Simulation summary

We ran GFN1-xTB (tight binding) on Mo₄SSe₇ (Cm) (at 1 gigapascals) and found that its directional harmonic mean hole mass ⟨1/m_h*⟩⁻¹ is 1.142 mₑ.
When InCu₂AlO₄ (P3̄m1) (cell parameters taken from ScCu₂InO₄) is calculated with r2SCAN+D3(BJ), the polycrystalline shear modulus in the Voigt-Reuss-Hill approximation is 39.79 GPa, the polycrystalline Young's modulus (Hill) is 105.7 GPa, the C11 is 126.8 GPa, the C12 is 65.80 GPa and the C13 is 70.07 GPa.
We ran PBEsol on W₂V₂CN₃ (Pmm2) and found that its E_f is -0.67 eV atom⁻¹.
We ran PBEsol on MgZn2O3 (P3m1) and found that its V/N is 11.8 A^3/atom.
We ran PBEsol on TaSi₂ (Fm3̄m) and found that its V/N is 17.9 A^3/atom. When TaSi2 (P6422) is measured, the volume is 14.47 Å³/atom (diffraction).
We ran SevenNet-l3i5 (machine-learned potential) on Co₆WTa (P6̄m2) and found that its C44 is 60.57 GPa, its ν (Hill average) is 0.379, its longitudinal wave velocity of the polycrystalline aggregate is 5.573 km s⁻¹, its speed of sound (shear waves, polycrystal) is 2.460 km s⁻¹ and its Debye temperature from elastic wave velocities is 362.7 K.
When Sc3AlN4 (P4/mmm) is calculated with SevenNet-0 (machine-learned potential), the V/N is 10.8 A^3/atom.
When SnZrPb₂O₆ (P4/mmm) is calculated with PBE, the electron effective mass is 0.28 mₑ.
We ran PBE+D3(BJ) on Ga₂TeSe (R3m) ((0001)-plane biaxial strain: -1.5%) and found that its ε_⊥ (normal to the (0001) plane) is 1.055 %.
When In₂O (Pn3̄m) is calculated with r2SCAN+rVV10, the mean density of states in a window of roughly ±0.2 eV centred on E_F is 0.439 states/eV per atom, the C11 is 89.84 GPa, the C12 is 53.84 GPa and the C44 is -9.38 GPa.
When Ru₂Ta₄N₃ (C2/m) ((001)-plane biaxial strain: +1.5%) is calculated with r2SCAN, the longest Ru bond length in the first coordination shell is 2.243 Å and the ε_⊥ (normal to the (001) plane) is -1.435 %.
We ran PET-OMat-S (machine-learned potential) on Sb₂VFeO₆ (R3) (remark: not the ground state) and found that its V/N is 13.7 A^3/atom.
When Zr₂HfN₃ (P6₃/mmc) is calculated with WC (remark: doubtful: it includes the strain energy of another functional's geometry), the E_f is -1.91 eV atom⁻¹.
When FeMn (P4/mmm) (cell parameters taken from MnGa) is calculated with r2SCAN+rVV10, the mean density of states in a window of roughly ±0.2 eV centred on E_F is 0.742 states/eV per atom, the average v_F is 4.330 10⁵ m/s, the spin polarization P close to the Fermi level is -56.37 % and the highest spin magnetic moment among all atomic sites is 3.615 μB.
We ran PBEsol on HfSiC2 (P3m1) and found that its V/N is 13.0 A^3/atom.
We ran r2SCAN on Zr₂CN (P4/mmm) ((001)-plane biaxial strain: -1.2%) and found that its mean density of states in a window of roughly ±0.2 eV centred on E_F is 0.235 states/eV per atom and its average v_F is 8.528 10⁵ m/s.